TiCuIn (Cmcm) was studied in r²SCAN (remark: the magnetic order is undecided), where its largest atomic moment equals 0.53 μB, its magnetisation equals 0.00 T, its size of the spin polarisation at Fermi level equals 0.00 % and its lead of parallel spins over the best other order equals -2 meV per magnetic atom.
Mg2HgZn2Se5 (C2) (temperature: 300, grain: 20) was studied in r²SCAN, where its lattice thermal conductivity along c at 300 K by the Boltzmann equation in r2SCAN equals 2.51 W/(m K).
Zn2SiO4 (I-42d) was studied in ensemble Monte Carlo (on r2SCAN's valleys corrected by HSE06), where its mean velocity of electrons over their first 50 nm at 300 kV/cm equals 1.379 10⁷ cm/s and its drift velocity of electrons at 300 kV/cm equals 1.43 10⁷ cm/s.
The (20-21) surface plane of Zr2RuGa3 (P63/mmc) was studied in r²SCAN, where its surface energy equals 1.66 J/m².
AgHg2InSe4 (Cm) was studied in r2SCAN+rVV10, where its volume equals 28.1 Å³ per atom.
Within r²SCAN, chalcopyrite AgAlTe2 (temperature: 300) is found to have a lattice thermal conductivity along c at 300 K by the Boltzmann equation in r2SCAN of 1.58 W/(m K).
Within r²SCAN, the (21-31) surface plane of Ta2C (P-31m) is found to have a surface energy of 3.31 J/m².
Within r2SCAN+U, the (010) surface of CuCdVO4 (Cmcm) is found to have an ionization potential of 6.23 eV.
Sr2CuIn3 (Cm) was studied in r²SCAN, where its volume equals 27.4 Å³ per atom.
Within HSE, W3MoS8 (P-6m2) is found to have a calculated least direct gap of 1.87 eV. Measurements on Mo0.25W0.75S2 (alloy, P63/mmc) find a band gap of 2.27 eV (1 layer, 300 K, scanning tunnelling spectroscopy).
ScIrGe (Pnma) was studied in r²SCAN, where its resistivity at 300 K equals 98.0 μΩ cm.
Within HSE, CaTa2O6 (Pnma) is found to have a calculated least direct gap of 5.11 eV, a density of 7.38 g/cm³ and an energy above competing phases of -25 meV/atom.